Computed values

According to r2SCAN+D3(BJ), Sn₃S₅Se (P31m) (+1.5% biaxial strain in the (0001) plane, other dimensions held) has a theoretical smallest direct gap of 1.721 eV.
According to r²SCAN, Ge (P43212) (+2.25% shear strain between [110] and [001]) has a theoretical smallest direct gap of 0.716 eV.
According to r2SCAN+rVV10, moganite (SiO₂) has a theoretical smallest direct gap of 6.748 eV. When SiO2 (P42/mnm) is measured, the optical gap is 8.75 eV (single crystal, 290 K, optical absorption threshold).
According to HSE03, CsMg₄Bi₃ (P4/mmm) has a theoretical smallest direct gap of 1.154 eV.
At the LDA+SOC level, InSbS4 (P2/m) (-0.5% uniaxial strain along [010]) shows a theoretical smallest direct gap of 0.622 eV.
According to evGW0@PBEsol, Mg2SeTe (I-42d) (+0.75% biaxial strain in the (100) plane) has a theoretical smallest direct gap of 3.611 eV.
According to r²SCAN, B₅N₄Sb (I4̄) has a theoretical smallest direct gap of 3.336 eV.
According to GGA-PBEsol, BaSe₃ (P4̄2₁m) (at 1.5 GPa) has a theoretical smallest direct gap of 1.035 eV. When BaSe3 (P-421m) at ambient pressure is measured, the smallest direct gap is 1.7 eV (powder, optical absorption edge).
According to rVV10, Hf₃GeO₈ (I4̄2m) has a theoretical smallest direct gap of 4.758 eV.
At the DD-RSH-CAM level, Ga2Al2BN5 (Imm2) shows a theoretical smallest direct gap of 5.187 eV.
At the r²SCAN level, NaTlS (P4/nmm) (on the lattice of AgTlS) shows a theoretical smallest direct gap of 1.811 eV.
According to rVV10, SnZnSe₂ (P6₃mc) has a theoretical smallest direct gap of 0.738 eV.